[optB86b-vdW] AlGaIn2N4 (space group P-42m), Sn_Ga, 1 in 4 (remark: doubtful: it includes the strain energy of another functional's geometry): energy of substitution = 1.59 eV
[HSE] Ti2CSn (space group C2/m): bulk elastic modulus = 144 GPa; vs experiment: Ti2CSn (MAX 211): bulk modulus = 152 GPa (anvil cell compression)
[DFT-LDA] ZnC4H2O4 (space group C2/c), P substituting for C (next to 1 H), 4.17% P: computed largest spacing between adjacent energy levels near the Fermi level = 1.631 eV, computed HOMO-LUMO gap = 0.614 eV
[DSH] α-Si3N4, Au_Si (site 2 of 2), 1 in 12: computed largest spacing between adjacent energy levels near the Fermi level = 1.745 eV, computed HOMO-LUMO gap = 0.000 eV, net spin magnetisation per cell = 1 μ_B, maximum spin magnetic moment on a single atom = 0.492 μ_B; vs experiment: undoped Si3N4 (P31c): optical gap = 5.6 eV (powder, diffuse reflectance edge)